Simulation summary

monoclinic HfO$_{2}$ in #14 by r2SCAN → volume 11.5 Å³/atom [observed: volume 11.53 Å³/atom (diffraction)]